orthorhombic Nb2WTiO8 (Pmmm) | r2SCAN | calculated band gap 0.0 eV
monoclinic Hf3TiS8 (P2/m) | LDA | calculated band gap 0.2 eV
rhombohedral CdZn2In2O6 (R3m) | rSCAN | calculated band gap 0.8 eV
TaVSe5 (Pm) | HSE06 | calculated band gap 0.7 eV
cubic GeSi7 (P-43m), -0.75% equibiaxial strain in (001) | LDA | calculated band gap 0.2 eV
trigonal Ni2Au2In3Sn3 (P3m1), -0.8% equibiaxial strain in (10-10) | PBE | calculated band gap 0.0 eV
MnP-type FeAs (Pnma), under biaxial strain of +1.6% in the (001) plane, other dimensions fixed | PBEsol | calculated band gap 0.0 eV [lab value: unstrained FeAs (Pnma): band gap 0 eV (metallic, no gap)]
ZrO2 (P42/nmc) | mBJ | calculated band gap 5.0 eV [lab value: band gap 5.8 eV (tetragonal)]
hexagonal Nb2WMoS8 (P-6m2) | r2SCAN+rVV10 | calculated band gap 0.0 eV
cubic CuWMoAl (F-43m), in the TiWMoAl lattice | r2SCAN | calculated band gap 0.0 eV
trigonal Pt2S3Se (P3m1), in the Zr2S3Se lattice | HSEsol | calculated band gap 1.1 eV
tetragonal GeSi3O8 (P-4), +3% axial strain in the [100] direction | HSE06@PBE | calculated band gap 7.0 eV